Computed values

Er2(C2O4)(HPO3)2·4H2O (P-1) by r²SCAN => mean atomic volume 10.1 Å³ per atom; vs expt.: volume = 10.39 Å³/atom (293 K, diffraction)
Ba2PO4I (Pbcm) by r²SCAN => mean atomic volume 20.0 Å³ per atom
MoW2Se6 (Cmcm) by r2SCAN+rVV10 => mean atomic volume 20.7 Å³ per atom
Cu3Rb3Sb2 (R-3m) by r2SCAN+rVV10 => mean atomic volume 30.2 Å³ per atom
Ga4CrVHf (I-4m2) by r²SCAN => mean atomic volume 15.4 Å³ per atom
RbKZrO3 (C2/c) by r2SCAN+rVV10 => mean atomic volume 19.0 Å³ per atom
YBaNa3O4 (Cm) by r²SCAN => mean atomic volume 16.2 Å³ per atom
ThNiBC (P4/nmm) by r²SCAN => mean atomic volume 13.2 Å³ per atom
Te5O12F6 (P-3) by HSE06+D3 => mean atomic volume 12.0 Å³ per atom
Mo3Si6H (C2), NM calculation by r²SCAN => mean atomic volume 12.4 Å³ per atom
BiLa3O4I4 (P4mm) by r²SCAN => mean atomic volume 27.2 Å³ per atom
LuTeI (Pmmn) by r2SCAN+rVV10 => mean atomic volume 36.2 Å³ per atom
WBeO4 (F-43m) by GGA-PBEsol => mean atomic volume 19.9 Å³ per atom
AlCaSi (P6_3/mmc) by r²SCAN => mean atomic volume 22.1 Å³ per atom
Cu7Sn2S8 (Amm2) by r²SCAN => mean atomic volume 18.7 Å³ per atom
ordered Sc0.5Ga0.5N (R3m) by HSE06+D3 => mean atomic volume 11.4 Å³ per atom
ZrSrN2 (R-3m) by r²SCAN => mean atomic volume 14.6 Å³ per atom
ScNaSe2 (R-3m) by r²SCAN => mean atomic volume 23.0 Å³ per atom
AlWB MAB phase by r2SCAN+rVV10 => mean atomic volume 11.5 Å³ per atom
MgB2C2 (R-3m) by optB86b-vdW => mean atomic volume 8.8 Å³ per atom
NiTh (I4_1/amd) by GGA-PBE => mean atomic volume 21.6 Å³ per atom; vs expt.: NiTh (Pnma): volume = 21.61 Å³/atom (diffraction)
Cs3As5O9 (P31m) by r²SCAN => mean atomic volume 22.7 Å³ per atom; vs expt.: volume = 21.95 Å³/atom (diffraction)
Li3Sc4Po8 (P-3m1) by r2SCAN+rVV10 => mean atomic volume 28.7 Å³ per atom
Al3TlP2Se2 (I-4m2) by rev-vdW-DF2 => mean atomic volume 23.5 Å³ per atom
CaSO4 (I4_1/a) by r²SCAN => mean atomic volume 11.4 Å³ per atom; vs expt.: CaSO4 (Cmcm): volume = 12.72 Å³/atom (diffraction)
RhSbF8 (C2/m) by r2SCAN+rVV10 => mean atomic volume 12.2 Å³ per atom
Ni2ErSi2 (I4/mmm) by r²SCAN => mean atomic volume 14.5 Å³ per atom; vs expt.: volume = 14.84 Å³/atom (295 K, diffraction)
trirutile-type Al2TeO6 by r2SCAN+rVV10 => mean atomic volume 9.6 Å³ per atom
KBi2CuS4 (P2/m) by r²SCAN => mean atomic volume 25.0 Å³ per atom; vs expt.: KBi2CuS4 (Cmc21): volume = 24.71 Å³/atom (diffraction)
Rh2CuGe (Fm-3m) by r²SCAN => mean atomic volume 13.1 Å³ per atom
Fe2BaKO6 (R-3m) by r²SCAN => mean atomic volume 12.5 Å³ per atom
TlLaOF2 (P4/nmm) by vdW-DF-cx => mean atomic volume 18.0 Å³ per atom